First-principles data

compound, space group, system, method, remark, result, expt.
Be1 Ti3, "Immm, no. 71", -, GGA-PBE, -, average nearest-neighbor distance around Ti (CN = 12) 2.836 angstrom, -
Pb6 S5 Se1(10-10) surface, "P-3m1, no. 164", 7.3 Å thick layer, HSE, -, calculated smallest direct gap 1.587 eV, -
Cd1 S1 Se1 Zn1(11-20) surface, "P3m1, no. 156", 6.1 Å thick layer, GGA-PBEsol, -, ionization energy 5.98 eV, -
Cu8 O2 S1 Se1, "F-43m, no. 216", -, GGA-PBE, -, hole effective mass mh* harmonically averaged over directions 0.516 m₀, -
Al1 As1(110) surface, -, 8.1 Å thick layer, GGA-PBE, -, ⟨dNN⟩ 2.458 angstrom; film thickness (nucleus to nucleus) 6.571 angstrom; shortest interatomic contact 2.448 angstrom, -
ferroelectric orthorhombic ZrO2(100) surface, -, 10.6 Å thick layer, RPBE, doubtful: it includes the strain energy of another functional's geometry, γ_surf 0.88 J/m^2, "ZrO2 (monoclinic, P21/c): mean surface energy = 2.9 J/m² (surface enthalpy, hydrated surface, averaged over facets, calorimetry on nanoparticles)"
Ag1 Co1(11-20) surface, "R-3m, no. 166", 6.7 Å thick layer, GGA-PBEsol, -, ⟨dNN⟩ 2.477 angstrom; film thickness (nucleus to nucleus) 5.598 angstrom; shortest interatomic contact 2.259 angstrom, -
ordered W0.5Mo0.5Se2, "Pmma, no. 51", "two-dimensional structure, 1 ML", HSE06@PBE, -, calculated smallest direct gap 1.956 eV, "bulk W0.5Mo0.5Se2 (alloy, P63/mmc): smallest direct gap = 1.56 eV (optical absorption at room temperature)"